DFT results

Compound, Space group, System, Method, Remark, Volume [Å³/atom], lab value
Ca₂PdIrIn, Pnma, -, r2SCAN meta-GGA, -, 22, -
SrMnAlIn₂, P4/mmm, -, r2SCAN meta-GGA, not the ground state; doubtful, 24, -
ordered Sc₄Sn₀.₅Si₁.₅N, Amm2, -, r2SCAN meta-GGA, -, 19, -
C14 Laves phase TaCo₂, -, uniaxial [112̄0] strain of +4.5%, r2SCAN meta-GGA, -, 13, unstrained TaCo2 (Fd-3m): volume 12.59 Å³/atom (diffraction)
HfTa₅Si₄, P4/m, -, PET-OMat-S (machine-learned potential), -, 16, -
Cd₂Hg₄Se₃S₃, P1, "(010) biaxial strain, ε = -1%", GGA-PBEsol, -, 27, -
Nb₁₀Mo, C2/m, under an applied pressure of 2 GPa, HSE06 hybrid DFT, -, 17, -
LuBiO₄, P2₁/c, uniaxial [001] strain of +0.5%, PET-MAD-S 1.6 (machine-learned potential), -, 13, -